ordered Sc₂In₀.₅Al₀.₅ (P6̄m2) | HSE12 | computed energy gap 0.0 eV
SnPSe (Immm) | PET-OMat-S (machine-learned potential) | lowest zone-center optical phonon frequency (negative if imaginary) -54.75 cm⁻¹
ordered Sn₀.₁₂₅Ge₀.₇₅Si₀.₁₂₅ (I4̄), (001) biaxial strain, ε = +1% | r2SCAN | lowest zone-center optical phonon frequency (negative if imaginary) 78.60 cm⁻¹
Hf2O (P-3m1) | PET-OMAD-S (machine-learned potential) | Hill-averaged shear modulus GH 88.17 GPa | Young's modulus E in the Hill approximation 224.7 GPa | C11 282.4 GPa | C12 91.79 GPa | C13 118.8 GPa | C33 267.2 GPa
SnCu₃ (Immm) | r2SCAN+rVV10 | density of states within about 0.4 eV of the Fermi energy 0.233 states/eV per atom
SnZrMoSe₆ (R3) | rVV10 | E_f -0.6 eV/atom
ZrSi2C3 (P3m1) | optB88-vdW (remark: doubtful) | hole conductivity effective mass (directional harmonic mean) 0.906 m_e
Nb₂MgB₆ (P6/mmm) | r2SCAN+rVV10 | volume 9 Å3/atom
alpha-Ga₂O₃, +4.5% [11̄00] uniaxial strain | mBEEF | volume 10 Å3/atom [lab value: unstrained Ga2O3 (C2/m): volume 10.44 Å³/atom (273 K, diffraction)]
CuPtRuNb (Pmmm) | PBEsol+DMFT | maximum long-time d-shell magnetic moment in the paramagnetic phase 0.044 μ_B | largest equal-time local magnetic moment of any d shell 1.705 μ_B | mass enhancement m*/m 1.092
Al₄CuPtY₂ (Amm2), constrained to the Sc₂PtCuAl₄ lattice | HSE06 | density of states within about 0.2 eV of the Fermi energy 0.201 states/eV per atom
Al₆P₅As (P4̄m2), +0.8% [001] uniaxial strain | r2SCAN | mean lateral strain ε_lat -0.257 %
AlGaZnS₂O₂ (C2) | PBEsol | hole conductivity effective mass (directional harmonic mean) 0.645 m_e | Hill-averaged shear modulus GH 33.49 GPa | Young's modulus E in the Hill approximation 86.38 GPa | maximum phonon frequency at Γ (simulation cell) 686.2 cm⁻¹ | enthalpy of mixing ΔH_mix from the I4̄ end members ZnGaAlS₄ and ZnGaAlO₄ 67.02 meV atom⁻¹ | VRH Poisson's ratio 0.289
NbSi₄C₅ (I4̄) | WC | density of states within about 0.2 eV of the Fermi energy 0.349 states/eV per atom
MgZrNi2 (P4/mmm) | PBEsol | bulk elastic modulus 97 GPa
NaSnH (P21/m) | r2SCAN | lowest zone-center optical phonon frequency (negative if imaginary) 85.31 cm⁻¹
VCrIr3Mn3 (P-6m2), -1% uniaxial strain along [11-20] | PBEsol | volume 12 Å3/atom
TiSi₂C₃ (P3m1) | RPA@PBEsol (remark: doubtful: it includes the strain energy of another functional's geometry) | E_f -0.2 eV/atom
Ag2CdSnSe4 (I-42m), +4.5% biaxial strain in the (110) plane | B1WC (remark: doubtful: the run may have ended in a false, metastable or unconverged electronic or spin state) | computed lowest direct bandgap 0.167 eV
K2HgSiSe4 (I-42m) | r2SCAN (remark: without LO-TO splitting) | highest Γ-point phonon frequency 397 cm⁻¹
RhFeSi₂ (P4/mmm) | SCAN | magnetic moment per atom 0.3 μB per atom
NiRh₂Mo₃ (P6̄m2) | HSEsol | volume 14 Å3/atom
HfTi2Al4 (I4/mmm) | PBEsol+DMFT | maximum long-time d-shell magnetic moment in the paramagnetic phase 0.239 μ_B | largest equal-time local magnetic moment of any d shell 1.664 μ_B | mass enhancement m*/m 1.173
NiCoHfSi₃ (R3m), (0001) biaxial strain, ε = +0.5% | HSE06 | volume 14 Å3/atom